| formula | space group | case | functional | remark | formation enthalpy [eV atom⁻¹] | measured |
|---|---|---|---|---|---|---|
| Y<sub>2</sub>Sc<sub>2</sub>AlN<sub>5</sub> | No. 12 | - | r2SCAN | - | -1.78 | - |
| In3NPAs | P3m1 | - | LDA | - | -0.03 | - |
| calcite-type iron(III) borate | No. 167 | - | PBEsol | - | -1.87 | - |
| Ga3As2Sb | I-4m2 | - | revTPSS | doubtful: it includes the strain energy of another functional's geometry | -0.21 | - |
| NaBCl<sub>4</sub> | No. 63 | - | AM05 | doubtful: it includes the strain energy of another functional's geometry | -1.22 | - |
| Y6ScGaN8 | C2/m | - | r2SCAN | doubtful: it includes the strain energy of another functional's geometry | -1.74 | - |
| ordered Cd<sub>0.5</sub>Mg<sub>1.5</sub>SnO<sub>4</sub> | No. 44 | - | PBEsol | - | -2.14 | - |
| Zn<sub>2</sub>PBr | No. 166 | - | r2SCAN | - | -0.38 | - |
| SnGe9 | Imm2 | - | PET-OMat-S (machine-learned potential) | - | 0.02 | - |
| ZrNi<sub>6</sub>Ge<sub>3</sub>Si<sub>3</sub> | No. 187 | - | PET-OMat-S (machine-learned potential) | - | -0.43 | - |
| Pt<sub>3</sub>Sb<sub>2</sub>Se<sub>2</sub> | No. 199 | - | PBE | - | -0.30 | - |
| SbScSeTe<sub>2</sub> | - | nanosheet | PET-OMAD-S (machine-learned potential) | - | -0.72 | - |
| Sr4GeSeTe4 | R3m | - | PW91 | - | -1.54 | - |
| K<sub>4</sub>SbVO<sub>6</sub> | No. 143 | - | r2SCAN | - | -1.87 | - |
| ordered In<sub>1.5</sub>Ga<sub>0.5</sub>O<sub>3</sub> | No. 146 | - | SevenNet-l3i5+D3(BJ) (machine-learned potential) | - | -1.69 | - |
| strontium disilicide | No. 191 | - | PET-OMAD-S (machine-learned potential) | - | -0.41 | SrSi2 (I41/amd): formation enthalpy -120.9 kJ/mol (298 K, Knudsen effusion mass spectrometry and weight loss) |
| Fe<sub>3</sub>V<sub>2</sub>O<sub>8</sub> | No. 64 | - | PBE+U | - | -2.03 | - |
| magnesium monosulfide | No. 186 | - | r2SCAN | - | -1.67 | MgS (niningerite, Fm-3m): formation enthalpy -348 kJ/mol, or -1.8 eV/atom (298.15 K) |
| CuTa<sub>2</sub>P<sub>3</sub>F<sub>3</sub> | No. 8 | - | r2SCAN | doubtful: it includes the strain energy of another functional's geometry | -1.19 | - |
| Ag4PdAuSn2 | Pm | - | PBEsol | - | -0.15 | - |
| Ba<sub>2</sub>Sc<sub>2</sub>CAs<sub>2</sub> | No. 187 | - | SevenNet-l3i5 (machine-learned potential) | - | -0.49 | - |
| AgInS2 | R-3m | - | LDA | - | -0.56 | - |
| PdAs<sub>6</sub>H<sub>12</sub>O<sub>4</sub> | No. 12 | - | rev-vdW-DF2 | - | -0.22 | - |
| WNbO<sub>4</sub> | No. 47 | - | PBEsol | doubtful: it includes the strain energy of another functional's geometry | -2.26 | - |
| LiGaSiO<sub>4</sub> | No. 12 | - | r2SCAN | - | -2.51 | - |
| Zn<sub>2</sub>BiVO<sub>6</sub> | No. 2 | - | PBE+U | - | -1.99 | - |
| PbMgSSe | No. 123 | - | LAK | doubtful: it includes the strain energy of another functional's geometry | -0.86 | - |
| cupric telluride | No. 194 | - | optB86b-vdW | doubtful: it includes the strain energy of another functional's geometry | 0.03 | CuTe (Pmmn): formation enthalpy -23.5 kJ/mol (give or take 0.016, at 298 K, from the electromotive force of cells) |
| Cd<sub>3</sub>SeTe<sub>2</sub> | No. 21 | - | r2SCAN | - | -0.52 | - |
| TaWS<sub>4</sub> | No. 10 | - | PET-OMat-S (machine-learned potential) | doubtful: it includes the strain energy of another functional's geometry | -0.76 | - |
| PbHCl | No. 194 | - | PBE | - | -0.38 | - |
| cubic caesium lead bromide | - | - | PBE | - | -1.40 | - |